First-principles data

Formula	Space group	System	Method	Remark	Result	measured
tetragonal TiPbO3	-	-	HSE06	-	calculated largest eigenvalue gap in the neighborhood of the Fermi level 2.955 eV; calculated electronic gap between occupied and empty levels 2.955 eV	-
WSeS	C2/m, no. 12	Te substituting for Se (site 1 of 2), 1 in 8	LDA	-	calculated largest eigenvalue gap in the neighborhood of the Fermi level 0.917 eV; calculated electronic gap between occupied and empty levels 0.917 eV	WSeS (P3m1): optical gap 1.84 eV (film, 1 layer, photoluminescence band centre)
TiO2-II	Pbcn	Ga substituting for Ti, 12.5% Ga	PBE0	doubtful: the moment doesn't fit the electron count, so bands are partly filled on this k-mesh	calculated largest eigenvalue gap in the neighborhood of the Fermi level 3.399 eV; calculated electronic gap between occupied and empty levels 0.000 eV; net μ_spin per cell 0.750 μB; largest atomic spin magnetic moment 0.211 μB	TiO2 (Pbcn): band gap 3.18 eV (powder, nanostructure, valence-loss EELS and UV-VIS diffuse reflectance)
HfSSe	-	neutral vacant Hf site in a sheet, 36-atom cell	HSE06	-	calculated largest eigenvalue gap in the neighborhood of the Fermi level 1.181 eV; calculated electronic gap between occupied and empty levels 0.195 eV	-
magnesium sulfide (MgS)	P63mc, no. 186	-	PBE	-	calculated largest eigenvalue gap in the neighborhood of the Fermi level 3.447 eV; calculated electronic gap between occupied and empty levels 3.447 eV	-
indium aluminum sulfide (InAlS3)	R-3, no. 148	-	PBEsol	-	calculated largest eigenvalue gap in the neighborhood of the Fermi level 1.170 eV; calculated electronic gap between occupied and empty levels 1.170 eV	-
aluminum indium gallium oxide (AlInGa2O6)	R3, no. 146	Sn substituting for Al, 1 in 4	PBEsol	-	calculated largest eigenvalue gap in the neighborhood of the Fermi level 2.137 eV; calculated electronic gap between occupied and empty levels 0.000 eV	-
zinc gallium aluminum oxide (Zn2Ga3AlO8)	R-3m, no. 166	-	PBEsol+D3(BJ)	-	calculated largest eigenvalue gap in the neighborhood of the Fermi level 2.868 eV; calculated electronic gap between occupied and empty levels 2.868 eV	-
Ge11Si	P3m1, no. 156	-	PBE0	-	calculated largest eigenvalue gap in the neighborhood of the Fermi level 1.538 eV; calculated electronic gap between occupied and empty levels 1.538 eV	-
6H-ZnS	-	P substituting for S (site 3 of 3), 5.56% P	LDA	-	calculated largest eigenvalue gap in the neighborhood of the Fermi level 1.614 eV; calculated electronic gap between occupied and empty levels 0.000 eV	undoped ZnS (6H, P63mc): band gap 3.84 eV
In4AsPO10	P1, no. 1	neutral vacant O site (site 6 of 10), 32-atom cell	HSEsol	-	calculated largest eigenvalue gap in the neighborhood of the Fermi level 2.537 eV; calculated electronic gap between occupied and empty levels 2.537 eV	-
Ga3AlN4	P-43m	-	AM05	-	calculated largest eigenvalue gap in the neighborhood of the Fermi level 2.477 eV; calculated electronic gap between occupied and empty levels 2.477 eV	Ga3AlN4 (alloy, P63mc): band gap 3.95 eV (film, 106 nm, 300 K, spectroscopic ellipsometry)
ZrTi3O8	Cm	-	mBJ	-	calculated largest eigenvalue gap in the neighborhood of the Fermi level 3.227 eV; calculated electronic gap between occupied and empty levels 3.227 eV	-
potassium lithium silver sulfide (K2LiAgS2)	P-4m2, no. 115	Na substituting for K, 1 in 8	HSE06@PBE	-	calculated largest eigenvalue gap in the neighborhood of the Fermi level 2.317 eV; calculated electronic gap between occupied and empty levels 2.317 eV	-
Mo3W2S3Se7	Cm, no. 8	Cl substituting for S (site 3 of 3), 1 in 6	r²SCAN+D3(BJ)	doubtful: the moment doesn't fit the electron count, so bands are partly filled on this k-mesh	calculated largest eigenvalue gap in the neighborhood of the Fermi level 0.662 eV; calculated electronic gap between occupied and empty levels 0.000 eV	-
tin carbide (SnC)	P63mc, no. 186	-	HSE06	-	calculated largest eigenvalue gap in the neighborhood of the Fermi level 1.799 eV; calculated electronic gap between occupied and empty levels 1.799 eV	-
CuLaOS	Cmme, no. 67	under +0.5% of biaxial strain in the (110) plane	revPBE+D3(BJ)	-	calculated largest eigenvalue gap in the neighborhood of the Fermi level 1.737 eV; calculated electronic gap between occupied and empty levels 1.737 eV	unstrained CuLaOS (tetragonal layered CuLaOS-type, P4/nmm): band gap 3.14 eV (powder, optical absorption edge)
ZnCl2	P42/nmc	-	PBE+D3	-	calculated largest eigenvalue gap in the neighborhood of the Fermi level 4.113 eV; calculated electronic gap between occupied and empty levels 4.113 eV	-
SrBiO2Cl	Cmcm	-	PBEsol	-	calculated largest eigenvalue gap in the neighborhood of the Fermi level 3.327 eV; calculated electronic gap between occupied and empty levels 3.327 eV	band gap 3.5 eV (powder)
B3C6PN2	P1	O substituting for N (site 2 of 2), 1 in 8	HSE06@PBE	doubtful	calculated largest eigenvalue gap in the neighborhood of the Fermi level 1.224 eV	-
magnesium cadmium zinc sulfide (MgCdZn2S4)	Amm2, no. 38	-	HSE06	-	calculated largest eigenvalue gap in the neighborhood of the Fermi level 3.112 eV; calculated electronic gap between occupied and empty levels 3.112 eV	-
ScCl3	R-3	Te substituting for Cl, under +1.5% of biaxial strain in the (0001) plane, 1 in 24	PBE+D3(BJ)	-	calculated largest eigenvalue gap in the neighborhood of the Fermi level 1.423 eV; calculated electronic gap between occupied and empty levels 0.765 eV	-
ordered Sn0.5Si0.5O2	Cmmm, no. 65	N substituting for O (4-fold site), under +3% of biaxial strain in the (010) plane ({110} on the underlying tetragonal axes), 12.5% N	LDA	-	calculated largest eigenvalue gap in the neighborhood of the Fermi level 0.307 eV; calculated electronic gap between occupied and empty levels 0.307 eV	-
ordered MoSe0.5Te1.5	P-6m2, no. 187	-	HSE06	-	calculated largest eigenvalue gap in the neighborhood of the Fermi level 0.757 eV; calculated electronic gap between occupied and empty levels 0.757 eV	-